Calculated properties

formula & symmetry & case & theory & cell volume per atom [Å³ per atom] & observed \\
\hline
rhombohedral PbZnSeTe & #160 & - & PET-MAD-S 1.6 (machine-learned potential) & 29.2 & - \\
tetragonal ErLa$_{4}$V$_{5}$ & #123 & - & PBE & 25.3 & - \\
SnGe2Si2 & R3m & - & r2SCAN & 24.0 & - \\
L11 PtCu & R-3m & - & PBE & 14.1 & - \\
trigonal Na$_{6}$S$_{5}$O & #143 & ε_[1-100] = -1%, uniaxial & PBEsol & 21.4 & - \\
orthorhombic KLaTi$_{2}$O$_{6}$ & #38 & - & PET-MAD-S 1.6 (machine-learned potential) & 11.9 & - \\
cubic boron phosphide & - & ε_[110] = -2%, uniaxial & r2SCAN & 11.5 & unstrained BP (F-43m): volume 11.68 Å³/atom (diffraction) \\
AuPd4In3 & P-6m2 & - & r2SCAN & 18.7 & - \\